| compound | space group | system | experimental value | theory | theoretical band gap [eV] |
|---|---|---|---|---|---|
| B2PAs | #115 | at 4 GPa | - | r2SCAN | 1.3 |
| GeSn3O8 | #12 | - | - | HSE06 | 2.8 |
| In3GaAs4 | #38 | - | In3GaAs4 (alloy, F-43m): band gap 0.57 eV (13 K, photoluminescence) | WC | 0.0 |
| CdMg4S2Te3 | #8 | - | - | HSE06 | 2.5 |
| SrCaAuSb | #216 | +1.5% uniaxial strain along [100] | - | evGW0@r2SCAN | 0.7 |
| Ba2TiMnO6 | #225 | on the lattice of Ba2ZrMnO6 | - | HSE06 | 1.8 |
| Pb3Sn3SeS5 | #8 | -0.75% biaxial strain in the (100) plane | - | HSE06 | 0.9 |
| Y3CuPbS7 | P63 | - | - | r2SCAN | 0.7 |
| Cd4BeSeTe4 | R3m | - | - | r2SCAN | 1.0 |
| LuZrTaO6 | #102 | - | - | HSE06 | 5.0 |
| wurtzite indium(III) antimonide | #186 | - | InSb (zincblende, F-43m): band gap 0.17 eV (300 K) | HSE06 | 0.3 |
| Hg3Se2S | Cm | - | - | vdW-DF-C09 | 0.0 |
| SiGe5P8 | Cc | - | - | HSE06 | 1.2 |
| white tin (elemental tin) | - | +2% biaxial strain in the (110) plane, other dimensions held | unstrained Sn (I41/amd): band gap 0 eV (a metal, no gap) | PBEsol+D3(BJ) | 0.0 |
| Zr2Ga | #194 | - | Zr2Ga (C16, I4/mcm): band gap 0 eV (a metal, no gap) | HSE06 | 0.0 |
| LaTi2Zn | #123 | on the lattice of LaSc2Zn | - | AM05 | 0.0 |